At the HSE06 hybrid DFT level, orthorhombic lithium magnesium nitride shows a calculated min. direct gap of 3.45 eV. Measurements on LiMgN (alloy, Fm-3m) find a band gap of 3.3 eV.